| Compound | Symmetry | System | measured | Theory | Remark | Theoretical band gap [eV] |
|---|---|---|---|---|---|---|
| CoPdAu2In | P3m1 | - | - | DFT-LDA | not the ground state | 0.00 |
| Cs<sub>3</sub>ClBr<sub>2</sub> | Immm | - | - | HSE12 | - | 5.89 |
| HfTaNbC<sub>3</sub> | P3m1 | (11-20) in-plane biaxial strain of +2.4% | - | HSEsol+SOC | - | 0.00 |
| RhNi | P4/mmm | - | - | r2SCAN+SOC | - | 0.00 |
| Nb5Mo3 | P4/mmm | +1% biaxial strain in the (100) plane | - | OFR2 | - | 0.00 |
| In<sub>5</sub>Ga<sub>2</sub>P<sub>5</sub>As<sub>2</sub> | R3m | at 3 GPa | - | optB86b-vdW | - | 0.22 |
| Rb<sub>2</sub>ZrF<sub>4</sub>Cl<sub>2</sub> | C2/m | constrained to the Rb<sub>2</sub>TiF<sub>4</sub>Cl<sub>2</sub> lattice | - | DD-RSH-CAM | - | 9.38 |
| Tl<sub>4</sub>As<sub>3</sub>Bi | P-43m | - | - | DFT-LDA | - | 0.00 |
| YZnSi | I4<sub>1</sub>md | constrained to the LaZnSi lattice | - | HISS | - | 0.00 |
| AgGaO2 | C2/m | - | AgGaO2 (β, cristobalite type): band gap 2.18 eV | GW (G0W0 from r2SCAN) | - | 2.07 |
| Bi<sub>2</sub>WO<sub>6</sub> | Aea2 | at 6 GPa | - | DD-PBE0+SOC | - | 2.98 |
| ZnHg<sub>3</sub>S<sub>4</sub> | I-42m | - | - | r²SCAN | - | 0.37 |
| ScTiNi<sub>4</sub>Al<sub>2</sub> | P4/mmm | constrained to the ScTiCu<sub>4</sub>Al<sub>2</sub> lattice | - | HSE | - | 0.00 |
| CsCu<sub>3</sub>S<sub>2</sub> | C2/m | - | - | GGA-PBEsol | - | 0.64 |
| GaIn<sub>4</sub>As<sub>3</sub>Bi<sub>2</sub> | R3m | constrained to the GaIn<sub>4</sub>As<sub>3</sub>Sb<sub>2</sub> lattice | - | GGA-PBEsol | - | 0.00 |
| MgZn<sub>2</sub>O<sub>3</sub> | I-4m2 | at 6 GPa | MgZn2O3 (alloy, P63mc): band gap 3.99 eV (film, optical transmission) | WC | - | 1.47 |
| Mg<sub>2</sub>Zn<sub>3</sub>S<sub>2</sub>Se<sub>3</sub> | R3m | - | - | HSE | - | 2.76 |
| SrCu2SiS4 | I-42m | - | SrCu2SiS4 (P3121): band gap 3.04 eV (powder, 295 K, diffuse reflectance) | WC | - | 1.24 |
| Pb<sub>2</sub>ZnSnSe<sub>4</sub> | R-3m | constrained to the Pb<sub>2</sub>CdSnSe<sub>4</sub> lattice | - | r²SCAN | - | 0.30 |
| CsNaZnS2 | I-4m2 | - | - | PBEsol0 | - | 3.75 |
| V<sub>4</sub>Mo<sub>3</sub>W | Fmmm | - | - | HISS | - | 0.00 |
| Ca<sub>3</sub>IrC<sub>4</sub> | C2/m | - | - | AM05 | - | 0.00 |
| Ta3P5 | Cmcm | +3% biaxial strain in the (010) plane, other dimensions held | - | HSE | - | 0.00 |
| Ba<sub>4</sub>BiSb<sub>3</sub>O<sub>10</sub> | P1 | - | - | HSE | - | 3.01 |